First-principles data

We ran DFT (r2SCAN) on Cu in Fm-3m and found that its cell volume per atom is 11.5 Å³ per atom. In the lab, it shows a volume of 11.49 Å³/atom (180 K, diffraction).
We ran DFT (PBEsol) on Sn<sub>3</sub>Si<sub>3</sub>C<sub>4</sub>Ge<sub>2</sub> in Cm (+2% biaxial strain in the (001) plane) and found that its cell volume per atom is 16.5 Å³ per atom.
We ran CHGNet 0.3.0 (machine-learned potential) on NbWTi2O8 in Immm, no. 71 and found that its cell volume per atom is 11.6 Å³ per atom.
We ran CHGNet 0.3.0+D3(BJ) (machine-learned potential) on HfSnS<sub>4</sub> in P-3m1 and found that its cell volume per atom is 21.9 Å³ per atom.
When GeBiSbS<sub>4</sub> in I-4m2 is calculated with DFT (r2SCAN), the cell volume per atom is 24.0 Å³ per atom.
We ran DFT (PBEsol) on fcc W and found that its cell volume per atom is 16.0 Å³ per atom. In the lab, W (Im-3m) shows a volume of 15.85 Å³/atom (298 K, diffraction).
When ZrSiC2 in P3m1 (+2% uniaxial strain along [1-100]) is calculated with PET-MAD-S 1.6 (machine-learned potential), the cell volume per atom is 13.5 Å³ per atom.
When V3Mn2SbAs3 in P2/m is calculated with DFT (PBE), the cell volume per atom is 16.3 Å³ per atom.
When MgZn<sub>2</sub>O<sub>3</sub> in P3m1 (+0.75% biaxial strain in the (0001) plane) is calculated with DFT (PBE), the cell volume per atom is 12.4 Å³ per atom.
When ordered Mg<sub>0.2</sub>Zn<sub>0.8</sub>O in P3m1 (-0.5% biaxial strain in the (0001) plane) is calculated with MACE-MPA-0 (machine-learned potential), the cell volume per atom is 12.3 Å³ per atom.
We ran r²SCAN+rVV10 on BiTe in P-3m1 and found that its cell volume per atom is 34.9 Å³ per atom. As measured, BiTe (P-3m1) has a volume of 33.89 Å³/atom (diffraction).
When CuFeC<sub>2</sub>O<sub>6</sub> in R-3 is calculated with CHGNet 0.3.0 (machine-learned potential), the cell volume per atom is 9.9 Å³ per atom.
We ran DFT (r2SCAN) on Cr<sub>3</sub>Ir in Pm-3n (-0.8% uniaxial strain along [110]) and found that its cell volume per atom is 12.2 Å³ per atom. Experimentally, unstrained Cr3Ir (Pm-3n) has a volume of 12.85 Å³/atom (diffraction).
When Hg<sub>3</sub>In<sub>2</sub>S<sub>6</sub> in P3m1 (+1% uniaxial strain along [11-20]) is calculated with rev-vdW-DF2, the cell volume per atom is 25.4 Å³ per atom.
We ran optB86b-vdW on HfTaSi<sub>4</sub> in F222 and found that its cell volume per atom is 15.3 Å³ per atom.
When CuAu-type In<sub>0.5</sub>Ga<sub>0.5</sub>As (-0.8% biaxial strain in the (001) plane) is calculated with DFT (PBEsol), the cell volume per atom is 25.2 Å³ per atom.